| compound | space group | case | measured | functional | remark | result |
|---|---|---|---|---|---|---|
| beta′-AgZn | Pm-3m | - | a = 3.16 Å (β', cP2) | DFT-PBE | - | lattice constant a 3.183 Å; ρ 8.924 g/cc; average distance from each atom to its closest neighbor 2.756 Å |
| CsAg<sub>2</sub>Cl<sub>3</sub> | Cmcm | - | - | rev-vdW-DF2 | - | atomic volume 30 Å³/atom |
| zinc-blende CdSe | F-43m | - | band gap = 1.7 eV (sphalerite, 300 K, direct) | DFT-HSE06 | - | calculated band-gap energy 1.2 eV |
| KSnO<sub>3</sub> | P4mm | +1.8% [100]/[001] shear strain | - | DFT-PBEsol | - | N(E) within ~0.2 eV of E<sub>F</sub> 0.958 states/eV per atom; strain energy 0.366 meV atom⁻¹; τ<sub>shear</sub> 0.397 GPa |
| WMoSi | P3m1 | - | - | DFT-PBEsol | - | ρ 11.53 g/cc; average distance from each atom to its closest neighbor 2.618 Å; lattice constant a 2.856 Å; unit-cell edge length c 6.276 Å; average of the 6 shortest interatomic distances from the Si site 2.622 Å |
| α-NaH<sub>2</sub>N | - | ε_[001] = +3%, uniaxial | - | HSE06@PBE | - | calculated direct gap E<sub>g</sub>,dir 3.314 eV |
| C1 Mo1 N2 Ti2 | Imm2 | - | - | PET-OMAD-S (machine-learned potential) | without LO-TO splitting | ω<sub>max</sub>(Γ) 708 cm⁻¹ |
| TiFe<sub>6</sub>Ge<sub>6</sub> | P6/mmm | - | ordered moment = 1.68 μB (for Fe, 2 K, powder neutron diffraction) | DFT-PBE | - | largest local spin magnetic moment μ<sub>spin</sub> 1.980 Bohr magnetons |
| MgGeO<sub>2</sub> | P4/nmm | - | - | HSE03 | - | calculated band-gap energy 1.9 eV |
| SnGeSi<sub>4</sub> | Imm2 | ε<sub>biax</sub> = +0.5% in the (001) plane | - | DFT-PBEsol | - | atomic volume 23 Å³/atom |
| InPS4 | I-4 | +2% biaxial strain in the (001) plane | - | DFT-PBE | - | strain energy 0.933 meV atom⁻¹; average in-plane normal stress (+ tensile, − compressive) 0.324 GPa |
| Sc<sub>2</sub>AsPO<sub>8</sub> | I-4m2 | - | - | DFT-r2SCAN | - | lattice constant a 6.679 Å; unit-cell edge length c 5.969 Å; ρ 4.039 g/cc; average distance from each atom to its closest neighbor 1.705 Å; shortest Sc nearest-neighbour distance 2.114 Å; longest center-to-vertex distance in the Sc coordination polyhedron 2.333 Å |
| In2SbAsSe3Te3 | - | sheet | - | HSEsol | - | electron affinity 5.0 eV |
| HfNbWC<sub>3</sub> | P3m1 | - | - | DFT-r2SCAN | - | ρ 12.06 g/cc; average distance from each atom to its closest neighbor 2.226 Å; lattice constant a 3.177 Å; unit-cell edge length c 7.740 Å; average of the 6 shortest interatomic distances from the Hf site 2.280 Å |
| Zn<sub>4</sub>GeSiO<sub>8</sub> | I-4 | ε_[100] = +1.5%, uniaxial | - | MACE-MPA-0+D3(BJ) (machine-learned potential) | - | strain energy 0.522 meV atom⁻¹; tension-positive uniaxial stress 0.950 GPa |
| In<sub>4</sub>AlGaPAs<sub>5</sub> | Cm | - | - | HSE06@PBE | - | calculated band-gap energy 0.8 eV |
| YGa<sub>5</sub>Al<sub>2</sub>O<sub>12</sub> | R3 | - | - | DFT-PBEsol | - | ρ 5.697 g/cc; average distance from each atom to its closest neighbor 1.928 Å; lattice constant a 5.042 Å; unit-cell edge length c 27.14 Å; average of the 6 shortest interatomic distances from the Y site 2.231 Å |
| 1T-HfSe<sub>2</sub> | - | ε_[11-20] = -1%, uniaxial | unstrained HfSe2 (1T, P-3m1): smallest direct gap = 2.02 eV (reflectivity) | PBEsol0 | - | calculated direct gap E<sub>g</sub>,dir 2.756 eV |
| In<sub>6</sub>PAs<sub>2</sub>Sb<sub>3</sub> | Cm | - | - | MACE-MPA-0 (machine-learned potential) | - | atomic volume 27 Å³/atom |
| ordered MgSe<sub>0.25</sub>Te<sub>0.75</sub> | P3m1 | - | - | DFT-PBE | without LO-TO splitting | ω<sub>max</sub>(Γ) 294 cm⁻¹ |
| MnFe<sub>3</sub> | C2/m | - | - | MEAM (force field) | - | atomic volume 12 Å³/atom |
| InGaO<sub>3</sub> | R3c | ε_[0001] = +3%, uniaxial | - | MACE-MPA-0 (machine-learned potential) | - | strain energy 5.953 meV atom⁻¹; tension-positive uniaxial stress 5.581 GPa |
| NbCrCN | P3m1 | - | - | rSCAN | - | N(E) within ~0.2 eV of E<sub>F</sub> 0.488 states/eV per atom; average Fermi velocity 2.723 10⁵ m/s |
| cubic perovskite CsSnI<sub>3</sub> | - | - | - | SCAN | - | hole effective mass m<sub>h</sub>* harmonically averaged over directions 0.041 m_e |